compound & symmetry & method & cell volume per atom [Å^3/atom] & experiment \\
\hline
BAsO$_3$ & R3 & r²SCAN+rVV10 & 13.3 & - \\
HfNbC$_2$ & P6$_3$/mmc & DFT-r2SCAN & 12.0 & - \\
TlCuO & P2$_1$2$_1$2$_1$ & r²SCAN+U & 20.0 & - \\
OsGaAl & P3$_1$12 & HSEsol & 13.6 & - \\
Sr$_3$SnSe$_2$S$_2$ & Cm & r²SCAN+rVV10 & 28.5 & - \\
orthorhombic CsPbCl3 & Pnma & r²SCAN+rVV10 & 34.6 & CsPbCl3 (Pm-3m): volume = 35.22 Å³/atom (diffraction) \\
NiZnAs & F$\bar{4}$3m & DFT-r2SCAN & 14.8 & - \\
CoFeSe$_2$ & P$\bar{4}$m2 & HSEsol & 22.2 & - \\
AlP & Ima2 & DFT-r2SCAN & 23.2 & - \\
SnBi$_3$Sb$_6$ & R$\bar{3}$m & r²SCAN+rVV10 & 32.8 & - \\
Sc$_2$Te$_3$ & C2/m & optB86b-vdW & 29.4 & Sc2Te3 (Fddd): volume = 29.41 Å³/atom (298 K, diffraction) \\
KICl2 & Pnma & r²SCAN+rVV10 & 30.3 & KICl2 (P21/c): volume = 33.47 Å³/atom (diffraction) \\
HgCd$_7$Te$_8$ & F$\bar{4}$3m & r²SCAN+rVV10 & 34.6 & - \\
RuAs2 & Cmce & rev-vdW-DF2 & 16.7 & RuAs2 (Pnnm): volume = 16.61 Å³/atom (diffraction) \\
Li$_3$MgZrNb$_3$W$_4$O$_{24}$ & P2 & DFT-r2SCAN & 11.5 & - \\
Ti$_3$SiC$_3$ & P6$_3$mc & DFT-r2SCAN & 11.1 & - \\
BaCu2O4 & Fmmm & r²SCAN+U & 16.0 & - \\
LaIrB & P4$_2$/mmc & DFT-r2SCAN & 20.6 & - \\
LiIn$_2$AsSe$_2$ & I$\bar{4}$m2 & DFT-r2SCAN & 27.0 & - \\
NbH & R$\bar{3}$m & r²SCAN+D4 & 10.8 & - \\
LiGaGe$_6$ & P6$_1$ & r²SCAN+rVV10 & 21.9 & - \\
Pd$_2$P$_3$S & C2/c & r²SCAN+rVV10 & 17.4 & - \\
AgGe$_2$P$_3$ & Imm2 & r²SCAN+rVV10 & 20.7 & - \\
NbVO$_5$ & Pnma & DFT-r2SCAN & 16.5 & - \\